Crystal  Symmetry  System  Functional  Remark  Result  expt.
tetragonal Ag<sub>2</sub>BeSnTe<sub>4</sub>  #121  -  GW (G0W0 from HSE06)  -  calculated E<sub>g</sub>^dir 0.56 eV  -
Cs2Pb2SeS2  C2/m  -  HSE06  -  calculated E<sub>g</sub>^dir 1.48 eV; calculated energy gap including spin-orbit interaction 1.22 eV; calculated direct gap E<sub>g</sub>,dir with spin-orbit coupling included 1.27 eV  -
tetragonal AgAl<sub>2</sub>CuTe<sub>4</sub>  #82  -  GW (G0W0 from r²SCAN)  -  calculated E<sub>g</sub>^dir 2.33 eV; calculated energy gap including spin-orbit interaction 2.18 eV; calculated direct gap E<sub>g</sub>,dir with spin-orbit coupling included 2.18 eV  -
tetragonal AgAlHg<sub>2</sub>Se<sub>4</sub>  #121  -  GW (G0W0 from r²SCAN)  -  calculated E<sub>g</sub>^dir 1.10 eV; calculated energy gap including spin-orbit interaction 1.05 eV; calculated direct gap E<sub>g</sub>,dir with spin-orbit coupling included 1.05 eV  -
monoclinic Cu2GeS3  Cc  on the r2SCAN structure  G0W0 from r²SCAN  -  calculated E<sub>g</sub>^dir 1.02 eV  band gap = 1.59 eV (exciton photoluminescence)
cubic Ag<sub>3</sub>O<sub>4</sub>P  -  r2SCAN-optimized structure  G0W0 from r²SCAN  -  calculated E<sub>g</sub>^dir 2.56 eV  -
cubic NiSbY  #216  -  GW (G0W0 from r²SCAN)  -  calculated E<sub>g</sub>^dir 1.42 eV; calculated energy gap including spin-orbit interaction 0.53 eV; calculated direct gap E<sub>g</sub>,dir with spin-orbit coupling included 1.28 eV  -
α-CCuNS  -  r2SCAN-optimized structure  G0W0 from r²SCAN  -  calculated E<sub>g</sub>^dir 4.02 eV  CCuNS (rhombohedral beta-CCuNS, R3m): smallest direct gap = 3.84 eV (film, UV-vis absorption)
monoclinic Br<sub>4</sub>Cl<sub>3</sub>K<sub>8</sub>  #12  -  HSE06  -  calculated E<sub>g</sub>^dir 1.01 eV  -
triclinic FeO<sub>12</sub>V<sub>4</sub>  #1  -  r²SCAN+U  -  calculated E<sub>g</sub>^dir 1.44 eV  -
triclinic Br<sub>10</sub>IrLa<sub>6</sub>  #2  -  HSE06  -  calculated E<sub>g</sub>^dir 0.67 eV; calculated energy gap including spin-orbit interaction 0.54 eV  -
monoclinic Cu<sub>2</sub>In<sub>2</sub>S<sub>5</sub>Zn  #8  -  GW (G0W0 from r²SCAN)  -  calculated E<sub>g</sub>^dir 1.09 eV; calculated energy gap including spin-orbit interaction 1.09 eV; calculated direct gap E<sub>g</sub>,dir with spin-orbit coupling included 1.09 eV  -
K2NiI2Br2  Fmmm  -  HSE06  -  calculated E<sub>g</sub>^dir 2.11 eV; calculated energy gap including spin-orbit interaction 2.02 eV  -
hexagonal OZn  #186  -  GW (G0W0 from r²SCAN)  -  calculated E<sub>g</sub>^dir 3.04 eV; calculated energy gap including spin-orbit interaction 3.02 eV; calculated direct gap E<sub>g</sub>,dir with spin-orbit coupling included 3.02 eV  OZn (phase not stated): band gap = 3.2 eV (probably optical gap); OZn (wurtzite, P63mc): band gap = 3.4 eV (300 K)
monoclinic Ag<sub>3</sub>KSe<sub>2</sub>  #12  -  GW (G0W0 from r²SCAN)  -  calculated E<sub>g</sub>^dir 1.00 eV; calculated energy gap including spin-orbit interaction 0.93 eV; calculated direct gap E<sub>g</sub>,dir with spin-orbit coupling included 0.96 eV  optical gap = 1.0 eV (roughly, an indirect gap, at an unstated temperature, by UV–vis spectroscopy)
2H-CuScO2  P63/mmc  -  GW (G0W0 from r²SCAN)  -  calculated E<sub>g</sub>^dir 3.95 eV; calculated energy gap including spin-orbit interaction 3.84 eV; calculated direct gap E<sub>g</sub>,dir with spin-orbit coupling included 3.93 eV  CuScO2 (phase not stated): optical gap = 3.3 eV; CuScO2 (3-layer polytype, R-3m): optical gap = 3.88 eV (powder, UV-vis absorption spectra)
seligmannite AsCuPbS<sub>3</sub>  -  r2SCAN-optimized structure  G0W0 from HSE06  -  calculated E<sub>g</sub>^dir 1.98 eV  band gap = 1.33 eV (295 K)
SrCuSbOSe2  P21/m  -  GW (G0W0 from r²SCAN)  -  calculated E<sub>g</sub>^dir 2.03 eV; calculated energy gap including spin-orbit interaction 1.88 eV; calculated direct gap E<sub>g</sub>,dir with spin-orbit coupling included 1.96 eV  -
monoclinic BiCuO<sub>2</sub>  #12  -  GW (G0W0 from r²SCAN)  -  calculated E<sub>g</sub>^dir 2.51 eV; calculated energy gap including spin-orbit interaction 1.92 eV; calculated direct gap E<sub>g</sub>,dir with spin-orbit coupling included 2.32 eV  -
monoclinic AmO<sub>3</sub>Rb<sub>2</sub>  #12  -  HSE06  -  calculated E<sub>g</sub>^dir 2.23 eV  -
tetragonal OTeTh  #129  r2SCAN-optimized structure  G0W0 from PBE  it relaxed far from the starting structure  calculated E<sub>g</sub>^dir 1.69 eV  optical gap = 1.45 eV (at an unstated temperature, by optical absorption, on a single crystal)
jeppeite (K2Ti6O13)  C2/m  on the r2SCAN structure  G0W0 from PBE  -  calculated E<sub>g</sub>^dir 4.62 eV  band gap = 3.5 eV (powder)
trigonal O<sub>6</sub>SnV<sub>2</sub>  #162  -  HSE06  -  calculated E<sub>g</sub>^dir 1.93 eV  -
monoclinic Sr₂ErNpN₄  #10  -  HSE06  4f levels left out  calculated E<sub>g</sub>^dir 1.65 eV  -